{"compound": "disilicon dinitride oxide (Si₂N₂O)", "space_group": "Cmc2₁, #36", "method": "DFT (PBE)", "volume [Å³/atom]": 12.2, "experimental value": "volume 11.70 Å³/atom (diffraction)"}
{"compound": "GaBSb₂", "space_group": "R3m, #160", "method": "DFT (PBE)", "volume [Å³/atom]": 23.9}
{"compound": "CuAlPBr", "space_group": "R3m, #160", "method": "rev-vdW-DF2", "volume [Å³/atom]": 20.7}
{"compound": "SrPbMgMoO₆", "space_group": "I4̄, #82", "method": "CHGNet 0.3.0 (machine-learned potential)", "volume [Å³/atom]": 13.0}
{"compound": "YScTa₂O₈", "space_group": "P2, #3", "method": "DFT (PBEsol)", "volume [Å³/atom]": 12.0}
{"compound": "AsSbSeTe₂", "space_group": "Imm2, #44", "method": "DFT (PBEsol)", "volume [Å³/atom]": 26.7}
{"compound": "tetragonal hafnium oxide", "method": "SevenNet-0 (machine-learned potential)", "volume [Å³/atom]": 11.3, "experimental value": "HfO2 (P21/c): volume 11.53 Å³/atom (diffraction)"}
{"compound": "Ba2RuNbO6", "space_group": "P4/mmm", "method": "DFT (PBEsol)", "volume [Å³/atom]": 13.1}
{"compound": "ordered NaSbTe₀.₅Se₁.₅", "space_group": "Pm, #6", "method": "DFT (LDA)", "volume [Å³/atom]": 25.7}
{"compound": "HfZrTiGeO₈", "space_group": "I4̄, #82", "method": "DFT (PBEsol)", "volume [Å³/atom]": 10.4}
{"compound": "cubic rubidium hexaiodoplatinate", "method": "DFT (r2SCAN)", "volume [Å³/atom]": 40.9, "experimental value": "volume 39.20 Å³/atom (diffraction)"}
{"compound": "ordered GaP₀.₅Sb₀.₅", "space_group": "Pmn2₁, #31", "method": "DFT (PBE)", "volume [Å³/atom]": 25.1}
{"compound": "B2NP", "space_group": "P3m1", "method": "DFT (PBEsol)", "volume [Å³/atom]": 8.7}
{"compound": "Pb3S2Se", "space_group": "Immm", "method": "MACE-MPA-0 (machine-learned potential)", "volume [Å³/atom]": 28.3}
{"compound": "ordered Sn₀.₂₅Si₀.₇₅", "space_group": "P3̄m1, #164", "method": "MACE-MPA-0 (machine-learned potential)", "volume [Å³/atom]": 23.9}
{"compound": "zinc-blende aluminum phosphide", "space_group": "F4̄3m, #216", "method": "GFN1-xTB (tight binding)", "volume [Å³/atom]": 21.5}
{"compound": "ordered Sc₀.₂₅In₀.₂₅Al₀.₅N", "space_group": "Imma, #74", "method": "DFT (PBEsol)", "volume [Å³/atom]": 10.1}
{"compound": "BaSr", "space_group": "Pm-3m", "method": "DFT (r2SCAN)", "volume [Å³/atom]": 60.8}
{"compound": "Na4ZnCdS4", "space_group": "I222", "method": "DFT (PBEsol)", "volume [Å³/atom]": 22.1}
{"compound": "TlGaSeTe", "space_group": "R3m, #160", "method": "r²SCAN+D3(BJ)", "volume [Å³/atom]": 30.3}
{"compound": "TiHfCN", "space_group": "R3m, #160", "method": "DFT (PBEsol)", "volume [Å³/atom]": 10.8}
{"compound": "Ti₂CrN₃", "space_group": "Immm, #71", "method": "DFT (PBE)", "volume [Å³/atom]": 9.3}
{"compound": "Sn2S3Te", "space_group": "P21/m", "method": "PBE+D3(BJ)", "volume [Å³/atom]": 25.0}
{"compound": "silver (Ag)", "method": "EAM (force field)", "volume [Å³/atom]": 17.1, "experimental value": "volume 17.06 Å³/atom (diffraction)"}
{"compound": "B1 barium oxide", "method": "SevenNet-0 (machine-learned potential)", "volume [Å³/atom]": 22.0}
{"compound": "HfSi₃O₈", "space_group": "Immm, #71", "method": "SevenNet-l3i5 (machine-learned potential)", "volume [Å³/atom]": 9.2}
{"compound": "Pd₂Pt₄Ge₃", "space_group": "Amm2, #38", "method": "DFT (LDA)", "volume [Å³/atom]": 14.7}
{"compound": "TaNb₂CN₂", "space_group": "Imm2, #44", "method": "DFT (PBE)", "volume [Å³/atom]": 11.0}
{"compound": "TiTaRu₂", "space_group": "P4/mmm, #123", "method": "PET-MAD-S 1.6 (machine-learned potential)", "volume [Å³/atom]": 15.3}
{"compound": "Pb₃ZrTi₂O₉", "space_group": "Pm, #6", "method": "MACE-MPA-0 (machine-learned potential)", "volume [Å³/atom]": 14.8}
{"compound": "ordered Hf₀.₅Zr₀.₅Br₃.₅Cl₀.₅", "space_group": "P1, #1", "method": "PET-OMAD-S+D3(BJ) (machine-learned potential)", "volume [Å³/atom]": 29.1}
{"compound": "ordered TiNCl₀.₅Br₀.₅", "space_group": "Pmm2, #25", "method": "PBE+D3(BJ)", "volume [Å³/atom]": 17.3}